First-principles data

In experiments on unstrained MgO (Fm-3m), the volume is 9.35 Å³/atom (300 K, diffraction). Calculations on magnesium oxide [No. 225] ((111) in-plane biaxial strain of -1.6%) with DFT (PBEsol) yield a volume of 9.1 Å³/atom. With PBE+U, we obtain for Li2VCrO4 [C2/c] a net moment of 0.62 μB/atom. With DFT (PBE), we obtain for ordered Cd0.5Hg0.5O [No. 123] ((001) in-plane biaxial strain of +0.8%) a lattice constant a of 3.464 Å, a lattice constant c of 4.778 Å, a density of 9.991 g/cm³, a mean distance to the nearest neighbour of 2.389 Å, a shortest distance from O to its first shell of neighbours of 2.389 Å and a longest distance from O to its first shell of neighbours of 2.449 Å. Calculations on AuPd9In2 [No. 65] (under 6 GPa) with DFT-LDA (remark: doubtful) yield a density of states within about 0.4 eV of the Fermi level of 0.796 states/eV per atom. With PBE+D3(BJ), we obtain for gamma-indium monoselenide a shear modulus (Hill average) of 14.96 GPa, a Young's modulus (Hill average) of 37.91 GPa, an elastic constant C11 of 63.98 GPa, an elastic constant C12 of 20.56 GPa and an elastic constant C13 of 13.49 GPa. With DFT (PBE), we obtain for matlockite-type SrFCl [P4/nmm] (-2.4% biaxial strain in the (001) plane) a mean electron mass of 0.57 m_e. Calculations on ordered CaMg0.5Cd0.5NI [No. 35] with PBEsol+D3 yield an energy of formation of -0.95 eV/atom. Calculations on Zn3InScO6 [R3m] with SevenNet-0 (machine-learned potential) yield a volume of 12.9 Å³/atom. Measurements on K2CdSe2O6 (R-3m) find a = 5.697, c = 18.949 Å (298 K, diffraction). With DFT (r2SCAN), we obtain for K2CdSe2O6 [No. 166] a lattice constant a of 5.711 Å, a lattice constant c of 18.92 Å, a density of 4.144 g/cm³ and a mean distance to the nearest neighbour of 1.959 Å. With PET-MAD-S 1.6 (machine-learned potential), we obtain for BAl6PAs6 [No. 44] a bulk modulus of 75 GPa. Calculations on Ga3V3P8 [No. 174] with DFT (PBEsol) yield a density of 3.687 g/cm³, a mean distance to the nearest neighbour of 2.300 Å, a lattice constant a of 9.419 Å, a lattice constant c of 3.574 Å and a mean distance from the P site to its 3 nearest neighbours of 2.331 Å. As measured, unstrained Nb3Au (Pm-3n) has a volume of 17.66 Å³/atom (diffraction). Calculations on Nb3Au [No. 223] (-2% strain applied along the [111] axis) with PET-OMAD-S (machine-learned potential) yield a volume of 17.3 Å³/atom. With DFT (PBE), we obtain for Al2SeS [Pmn21] a static permittivity of 9.2. With revPBE, we obtain for a sheet of GeSb2Se4 (remark: doubtful) an ionization energy of 5.68 eV. Calculations on ordered AlTe0.25Se0.625S0.125 [No. 6] with PBE+D3(BJ) yield a calculated smallest direct gap of 0.990 eV. With revPBE, we obtain for cubic zirconium oxysulfide a mean electron mass of 0.97 m_e.